NbWMo2 in Imm2, No. 44 by PET-OMAD-S (machine-learned potential) → bulk elastic modulus 243 GPa
TiTaGe2 in Pmmm by PET-OMat-S (machine-learned potential) → bulk elastic modulus 137 GPa
Ag2NbAsO6 in P-1, No. 2 by DFT-HSE06 → calculated bandgap 3.35 eV
Ta3NbCo2 in Fmm2, No. 42 by DFT-PBEsol → lowest zone-center optical phonon frequency (negative if imaginary) 102.9 cm⁻¹
COSe in R3m, No. 160, at the lattice parameters of COS by HSE06+D3 (remark: without LO-TO splitting) → highest-frequency Γ mode without LO–TO splitting 2063 cm⁻¹
Hf3Al2B4 in R32, No. 155 by BEEF-vdW → calculated bandgap 0.00 eV
Hf3MoC4 in Pmmm, No. 47 by LAK (remark: doubtful: it includes the strain energy of another functional's geometry) → enthalpy of formation -0.77 eV per atom
ScSbO4 in Cmmm, No. 65 by WC → calculated minimum vertical band gap 1.384 eV
β-diniobium nitride by DFT (LDA) → enthalpy of formation -1.36 eV per atom [expt.: formation enthalpy = -255.6 kJ/mol, or -0.8832 eV/atom (298.15 K, combustion bomb calorimetry)]
NbTi3Sb2P2 in P3m1, No. 156, -1.5% axial strain in the [0001] direction by DFT-HSE06 → average DOS within approximately ±0.2 eV of the Fermi level 0.307 states/eV per atom, strain energy Es 1.732 meV/atom, uniaxial stress (+ tensile, − compressive) -2.260 GPa
InBiS3 in Cmc21, No. 36 by TASK → mh* (harmonic average over directions) 0.891 mₑ
GaAl3N3P in Amm2, No. 38, 6 GPa by PET-OMat-S (machine-learned potential) → average volume per atom 12.5 Å^3/atom
GeSi6C in P3m1, No. 156 by DFT (LDA) → calculated bandgap 0.00 eV
Ga2SbS in C2/m, No. 12 by DFT-PBEsol → average volume per atom 20.3 Å^3/atom
IrRhPt10 in I4/mmm, No. 139, +3% equibiaxial strain in (001), other strain components zero by DFT-r2SCAN → lowest zone-center optical phonon frequency (negative if imaginary) 41.44 cm⁻¹
GaAl4P2As3 in I-4m2, No. 119, -0.75% axial strain in the [110] direction by LMBJ → calculated bandgap 2.14 eV
W2Nb2CN in P3m1, No. 156 by PET-MAD-S 1.6 (machine-learned potential) → elastic constant C44 52.12 GPa, VRH Poisson's ratio 0.382, vL (polycrystal) 5.358 km/s, polycrystalline shear wave velocity 2.340 km/s, Debye temperature from elastic constants 333.7 K
BaPd2Sn2 in C2/m, No. 12, +1.6% axial strain in the [100] direction by DFT-HSE06 → average volume per atom 25.5 Å^3/atom
B3AlP3As in Amm2, No. 38, 1.5 GPa by HSE12 → calculated minimum vertical band gap 1.069 eV
Sc3S2 in R-3m, No. 166 by DFT-PBEsol → average DOS within approximately ±0.2 eV of the Fermi level 0.951 states/eV per atom
In2AlAs2Sb in I-4m2 by r2SCAN+D3(BJ) → calculated bandgap 0.53 eV
AgGaSTe in Cc by PET-MAD-S 1.6 (machine-learned potential) → bulk elastic modulus 50 GPa
In3Ga2AlN6 in P3m1, No. 156 by DFT-PBEsol → bulk elastic modulus 157 GPa
VRu2Zn in P4/mmm, No. 123, -1.5% axial strain in the [110] direction by DFT-r2SCAN → average volume per atom 13.2 Å^3/atom